First-principles data

Ti2CoAl3 (space group Cmmm) was studied in vdW-DF-C09, where its density of electronic states g(E) within roughly 0.2 eV on either side of the Fermi level equals 0.943 states/eV per atom and its maximum local spin moment equals 0.022 μ_B.

Within HISS, monoclinic Al2 Co3 Ru1 (space group No. 8) (at the lattice parameters of Co$_{3}$NiAl$_{2}$) (remark: doubtful: the cell isn't fully relaxed) is found to have a magnetic moment per atom of 0.83 μ_B/atom.

orthorhombic As1 Au3 S4 (space group No. 31) was studied in DFT (r2SCAN) (remark: doubtful: the gap is so narrow that the bands may be inverted), where its conduction-band effective mass equals 1.18 mₑ.

Within r2SCAN+D4, triclinic C$_{13}$H$_{12}$N$_{2}$O$_{2}$ (space group No. 2) is found to have a volume of 9.3 Å³ per atom. As measured, it has a volume of 10.06 Å³/atom (298 K, diffraction).

Within DFT (PBEsol), VTi2SiC4 (space group P3m1) is found to have a density of electronic states g(E) within roughly 0.2 eV on either side of the Fermi level of 0.455 states/eV per atom.

rhombohedral Ag1 Cl3 K1 (space group No. 167) (+1.6% biaxial (0001) strain at constant perpendicular cell length) was studied in DFT (PBEsol), where its density of electronic states g(E) within roughly 0.2 eV on either side of the Fermi level equals 0.262 states/eV per atom, its strain-induced change in total energy equals 2.945 meV per atom and its average of the two in-plane principal stresses (tension taken as positive) equals 1.275 GPa.

Within hybrid DFT (HSE06), monoclinic Co1 Fe1 Ni5 Pd4 (space group No. 8) is found to have a theoretical band-gap energy of 0.00 eV.

Within PET-OMat-S (machine-learned potential), orthorhombic Ga3 N8 Y5 (space group No. 21) is found to have a ΔH$_{f}$ of -1.00 eV/atom.

Within DFT (PBEsol), KCdFBrCl (space group Cm) (remark: doubtful) is found to have a m$_{h}$* (harmonic average over directions) of 1.191 mₑ.

triclinic Cl1 I5 Nb1 Rb1 (space group No. 1) was studied in DFT (PBEsol), where its lattice constant a equals 6.761 angstrom, its lattice parameter b equals 6.912 angstrom, its c lattice constant equals 6.950 angstrom, its calculated density equals 4.664 g cm⁻³ and its mean nearest-neighbour distance equals 2.764 angstrom.

hexagonal zirconium disulfide (space group No. 186) (ε$_{biax}$ = +0.5% in the (0001) plane) was studied in r2SCAN+D3(BJ), where its m$_{h}$* (harmonic average over directions) equals 0.850 mₑ, its strain-induced change in total energy equals 0.537 meV per atom and its average of the two in-plane principal stresses (tension taken as positive) equals 0.814 GPa.

monoclinic Al5 Rh2 Ti1 (space group No. 10) was studied in MACE-MPA-0 (machine-learned potential), where its lowest Γ-point phonon frequency excluding acoustic modes (imaginary reported as negative) equals 27.66 cm^-1.

Within hybrid DFT (HSE06), Li2Al2SeS3 (space group P1) is found to have a theoretical band-gap energy of 4.38 eV.

Within rVV10, triclinic C$_{18}$H$_{12}$N$_{2}$Se$_{2}$ (space group No. 2) (at p = 2 GPa) is found to have a distance from C to its farthest first-shell neighbor of 1.443 angstrom and a dilatation ΔV/V of -8.708 %.

Within HSE06@PBE, SiO2 (space group P6222) (+1.6% uniaxial strain along [0001]) is found to have a theoretical band-gap energy of 7.49 eV. Experimentally, unstrained SiO2 (phase not stated) has a band gap of 9.0 eV (300 K).

Within M06-SX, cubic In1 Ni2 (space group No. 227) (remark: doubtful: it includes the strain energy of another functional's geometry) is found to have a relative total energy (P63/mmc phase taken as zero) of 96.58 meV per atom.

Sr2Li2STeF2 (space group P4mm) was studied in r2SCAN+rVV10, where its m$_{h}$* (harmonic average over directions) equals 0.714 mₑ and its median photon energy hν for optical transitions equals 6.681 eV.

trigonal Al5 In1 P3 Sb3 (space group No. 156) was studied in PET-OMat-S (machine-learned potential), where its elastic constant C$_{44}$ equals 26.74 GPa, its Voigt-Reuss-Hill Poisson ratio ν$_{VRH}$ equals 0.275, its empirically estimated Vickers hardness equals 4.476 GPa, its longitudinal sound speed in the polycrystalline material equals 5.040 km/s, its polycrystalline transverse sound velocity equals 2.809 km/s and its Debye temperature from elastic constants equals 314.0 K.

rhombohedral RbZn4P3 (space group #166) (on the lattice of KZn4P3) was studied in DFT (r2SCAN), where its theoretical minimum direct band gap equals 0.804 eV.

Within HSE06+D3(BJ), orthorhombic C$_{6}$H$_{10}$N$_{2}$O$_{4}$ (space group No. 72) (at p = 3 GPa) is found to have a lowest Γ-point phonon frequency excluding acoustic modes (imaginary reported as negative) of 81.07 cm^-1.

Within hybrid DFT (HSE06), trigonal Cr1 Mo2 N4 Ru1 (space group No. 164) (18% unlike-species pairs, P$\bar{3}$m1 ordering) is found to have a theoretical band-gap energy of 0.00 eV.

Within DFT (r2SCAN), orthorhombic Rh2 Ta1 (space group No. 62) is found to have a volume of 15.1 Å³ per atom.

monoclinic Mo1 O6 Sn1 Zr1 (space group No. 8) was studied in PET-OMat-S (machine-learned potential) (remark: doubtful: it relaxed to a cell whose proportions differ from the given one's by over 8%), where its isotropic shear modulus μ (Hill approximation) equals 41.51 GPa, its modulus of elasticity (Hill average) equals 111.5 GPa, its Voigt-Reuss-Hill Poisson ratio ν$_{VRH}$ equals 0.343, its longitudinal sound speed in the polycrystalline material equals 5.330 km/s, its polycrystalline transverse sound velocity equals 2.603 km/s and its Debye temperature from elastic constants equals 379.2 K.

tetragonal Br2 Ca2 F1 H1 (space group No. 115) was studied in MS2, where its conduction-band effective mass equals 0.64 mₑ.